DFT results

CsKHfO3 (Cmcm); r2SCAN meta-GGA; crystal density: 5.53 g/cm³; energy relative to the most stable decomposition products: -15 meV per atom; cohesive energy (E_coh): 5.46 eV atom⁻¹
NdSiTe3 (R-3); DFT (PBE); cell volume per atom: 38.5 A^3/atom
AuKS (P-6m2); HSEsol; formation enthalpy: -0.67 eV atom⁻¹
F4LiNi (P2_1/c); r²SCAN+U; crystal density: 3.87 g/cm³; energy relative to the most stable decomposition products: -3 meV per atom
Fe2Si2Tb (I4/mmm); DFT (PBE); formation enthalpy: -0.67 eV atom⁻¹
IrW (Cmcm); DFT (PBE); cell volume per atom: 15.5 A^3/atom; vs observed: IrW (Pmma): volume 14.78 Å³/atom (diffraction)
AsBrHg4Se (R3m); HSE06 hybrid DFT; calculated E_gap: 1.70 eV
Sr2BN2I (R-3m); r²SCAN+rVV10; cell volume per atom: 23.0 A^3/atom; vs observed: Sr2BN2I (P21/m): volume 23.97 Å³/atom (diffraction)
O3Tm2 (R-3c); r2SCAN meta-GGA; formation enthalpy: -3.95 eV atom⁻¹; vs observed: O3Tm2 (Ia-3): formation enthalpy -3.915 eV/atom (powder, 298 K, combustion calorimetry)
CsHg2Cl3 (P4/mmm); HSE06 hybrid DFT; cell volume per atom: 37.1 A^3/atom
CrGaSe3 (P-3m1); r²SCAN+rVV10; crystal density: 5.26 g/cm³; energy relative to the most stable decomposition products: 40 meV per atom; cohesive energy (E_coh): 3.72 eV atom⁻¹
Cu4K5O9 (Immm); r2SCAN meta-GGA; formation enthalpy: -1.08 eV atom⁻¹
Cs2CuF4 (Cmce); DFT (PBE); total magnetic moment per atom: 0.14 μB/atom
Fe2O3 (P-3m1); r²SCAN+U; crystal density: 4.90 g/cm³; energy relative to the most stable decomposition products: 60 meV per atom; vs observed: Fe2O3 (haematite, R-3c): density 5.2 g/cm³
H2O2V (C2/m); r²SCAN+rVV10; crystal density: 3.51 g/cm³; energy relative to the most stable decomposition products: 140 meV per atom; cohesive energy (E_coh): 4.61 eV atom⁻¹
Ca3NeO4Tl2 (P-3m1); r²SCAN+rVV10; cell volume per atom: 17.3 A^3/atom
BiCoS3 (Pnma); r²SCAN+rVV10; total magnetic moment per atom: 0.00 μB/atom
Na2O9V4 (P4/n), bands: r2scan; constrained RPA (on r²SCAN's bands without spin); cRPA Hubbard U for the frontier d bands: 3.3 eV; U/W for the frontier d manifold in the constrained random-phase approximation: 2.91; energy cost of moving an electron between two ions divided by the hopping broadening of its orbitals: 2.87
K2Cr5O10 (C2/m); r²SCAN+U; formation enthalpy: -2.19 eV atom⁻¹
AgGeI3 (P3m1); r²SCAN+D4; cell volume per atom: 35.8 A^3/atom
Y3Co2Si3 (Cmcm); r2SCAN meta-GGA; cell volume per atom: 18.3 A^3/atom
AuNa3Pb3Pt2 (P-62m), NM calculation; r2SCAN meta-GGA; crystal density: 10.08 g/cm³; cohesive energy (E_coh): 3.22 eV atom⁻¹; density of states at the Fermi energy: 0.45 per eV per atom
KYBe2F8 (I-4m2); HSE06 hybrid DFT; calculated E_gap: 10.09 eV
Be2CrF6 (P-1); r2SCAN meta-GGA; cell volume per atom: 13.2 A^3/atom